Ni (Fm-3m) by LDA -> C12 206.7 GPa, C44 156.6 GPa, largest on-site spin moment 0.660 μ_B; vs experimental value: C12 150 GPa (rounded values), C44 118.5 GPa (single crystal, 298 K, demagnetised), ordered moment 0.62 μB (for Ni, neutron scattering)